1. YInGe2O7 [C2, No. 5], (001) in-plane biaxial strain of -1%: PET-OMAD-S (machine-learned potential) average volume per atom 13 Å3/atom
2. Cu2SnGaP4 [I-4, No. 82]: MACE-MPA-0 (machine-learned potential) average volume per atom 21 Å3/atom
3. ZrNiSi2 [P4mm, No. 99]: DFT-PBEsol average volume per atom 15 Å3/atom
4. RbCo2P2 [I4/mmm, No. 139]: DFT-PBEsol average volume per atom 18 Å3/atom
5. barium stannate [R-3c, No. 167]: SevenNet-0 (machine-learned potential) (remark: doubtful) average volume per atom 15 Å3/atom; vs observed: BaSnO3 (Pm-3m): volume 13.87 Å³/atom (diffraction)
6. ordered BaGa2Te2.5Se1.5 [Pm, No. 6]: hybrid DFT (HSE06) average volume per atom 34 Å3/atom
7. LaLuScCd3 [I4/mmm]: HISS average volume per atom 26 Å3/atom
8. VSnS2Se2 [P-3m1], -1% biaxial strain in the (0001) plane: rVV10 average volume per atom 22 Å3/atom
9. SrGaB2S3O3 [P1, No. 1]: hybrid DFT (HSE06) average volume per atom 15 Å3/atom
10. Ag2MnZrSe4 [Fmm2, No. 42]: hybrid DFT (HSE06) average volume per atom 28 Å3/atom
11. Cu3BiTe4 [I4/mmm]: hybrid DFT (HSE06) average volume per atom 24 Å3/atom
12. SnPbGe2Te6 [P312, No. 149]: DFT (LDA) average volume per atom 31 Å3/atom